Within vdW-DF3-opt2, Mg2GeO4 in #36 (same cell size and shape as Mg2SiO4) is found to have a theoretical band gap of 4.19 eV. When Mg2GeO4 (spinel, Fd-3m) is measured, the optical gap is 5.1 eV (film, spectroscopic ellipsometry).
Within DFT-PBEsol, Sc4Rh8Zn2CdGa in #139 is found to have a theoretical band gap of 0.00 eV.
GaSCl in #38 ((001)-plane biaxial strain: +0.75%) was studied in r²SCAN+D3(BJ), where its theoretical band gap equals 2.92 eV.
Within DFT-r2SCAN, A-type Y2O3 in #164 (uniaxial strain ε = -3.6% along [1-100]) is found to have a theoretical band gap of 4.73 eV. As measured, unstrained Y2O3 (bixbyite, Ia-3) has a band gap of 5.5 eV.